Computed values

Formula; Symmetry; System; Method; Remark; Volume per atom [Å^3/atom]; measured
MnCu₃; No. 221; -; WC; not the ground state; 12.1; -
double perovskite NaBa₂O₆I; -; -; DFT-PBEsol; -; 14.3; -
RaMgPH; No. 156; -; DFT-r2SCAN; -; 22.9; -
MnCoGe; No. 194; -; DFT (LDA); -; 11.3; -
Zr2InN; R3m; -; DFT-PBEsol; -; 17.1; -
GaAlSe₂; No. 187; -1% biaxial strain in the (0001) plane; r2SCAN+D3(BJ); -; 24.3; -
MgCdHg₄S₆; No. 8; +0.8% uniaxial strain along [100]; PET-OMat-S (machine-learned potential); -; 26.2; -
ZrHfGaC; P3m1; -; r2SCAN+rVV10; -; 16.5; -
BaSrO₂; No. 123; -; HISS; -; 19.1; -
LaInOSe₂; No. 129; -; MACE-MPA-0 (machine-learned potential); -; 23.2; -
SrCa4Ag5; P4/mmm; +1% biaxial strain in the (001) plane; DFT-PBEsol; -; 25.3; -
MgGeO₃; No. 146; -1.2% biaxial strain in the (0001) plane; DFT-PBEsol; -; 9.4; unstrained MgGeO3 (C2/c): volume 10.88 Å³/atom (293 K, diffraction)